DFT-HSE06 gives Be₂CdHgTe₄ (space group I-4) a calculated bandgap energy of 1.99 eV. SCAN predicts that Zr₃Ga (space group Pm-3n) (using the Ti₃Ga cell parameters) has an average DOS within approximately ±0.2 eV of the Fermi level of 0.926 states/eV per atom. DFT-r2SCAN predicts that TiTe (space group Pnma) has an E_form of -0.77 eV per atom. r2SCAN-L gives AgTaO₃ (space group C2/m) an atomic volume of 14.4 Å^3/atom. In the lab, AgTaO3 (R3c) shows a volume of 12.10 Å³/atom (diffraction).